Computed values

crystal  symmetry  system  method  cell volume per atom [Å3/atom]  experiment
moissanite-6H (SiC)  -  -  MEAM (force field)  10.4  volume 10.36 Å³/atom (6-layer polytype, diffraction)
Ge3Si  P-4m2  -  r2SCAN meta-GGA  22.0  -
BN  F-43m  +0.5% biaxial strain in the (001) plane  PBE+D3(BJ)  5.9  unstrained BN (F-43m): volume 5.91 Å³/atom (diffraction)
Zr  Fm-3m  -  r2SCAN meta-GGA  23.4  Zr (Im-3m): volume 23.72 Å³/atom (diffraction)
PtRuAgAl  F-43m, cubic  -  DFT (PBEsol)  14.6  -
rutile-type RuO2  -  under an applied pressure of 3 GPa  GFN1-xTB (tight binding)  10.4  RuO2 (P42/mnm) at ambient pressure: volume 10.46 Å³/atom (diffraction)
GaN  -  under an applied pressure of 9 GPa  MACE-MPA-0 (machine-learned potential)  11.1  GaN (P63mc) at ambient pressure: volume 11.52 Å³/atom (diffraction)
LiF  Fm-3m  -  DFT-LDA  7.5  volume 8.17 Å³/atom (diffraction)